| formula | space group | case | observed | method | remark | result |
|---|---|---|---|---|---|---|
| InNbO4 (indium niobate) | P2/c | - | bulk modulus = 179 GPa (wolframite) | PBEsol | - | B_0 174 GPa |
| Ag | Fm-3m | - | volume = 16.87 Å³/atom (diffraction) | r2SCAN | - | atomic volume 17 Å^3/atom |
| Ga2BN2P | Imm2 | uniaxial strain ε = +2% along [001] | - | PBEsol | without LO-TO splitting | highest Γ-point phonon frequency 819 cm⁻¹ |
| HgZn4S4Se | R3m | - | - | PBEsol | without LO-TO splitting | highest Γ-point phonon frequency 332 cm⁻¹ |
| Na4Cu2PSb | Amm2 | - | - | PBEsol | - | speed of sound (shear waves, polycrystal) 2.204 km s⁻¹; Θ_D (elastic) 262.1 K |
| WAlB4 | P6/mmm | - | - | HSE12s | - | atomic volume 9 Å^3/atom |
| MgCd2F6 | P-31m | - | - | PET-MAD-S 1.6+D3(BJ) (machine-learned potential) | - | enthalpy of formation -2.9 eV/atom |
| beta-PdCu | - | - | - | LDA | - | electronic density of states near the Fermi level (within about 0.4 eV) 1.144 states/eV per atom |
| GaN (gallium nitride) | - | ε_biax = +1% in the (10-10) plane | unstrained GaN (P63mc): volume = 11.52 Å³/atom (diffraction) | GAM | - | atomic volume 12 Å^3/atom |
| Hf3Zn2Sn | P4/mmm | - | - | PBEsol | - | atomic volume 19 Å^3/atom |
| CsLiSe | P4/nmm | - | - | LDA | - | C13 18.13 GPa; C33 37.75 GPa; C44 11.87 GPa; Voigt-Reuss-Hill Poisson ratio ν_VRH 0.258; isotropic aggregate V_P 3.133 km s⁻¹; speed of sound (shear waves, polycrystal) 1.790 km s⁻¹ |
| WRuCu2 | I-4m2 | - | - | HSE06 | - | atomic volume 13 Å^3/atom |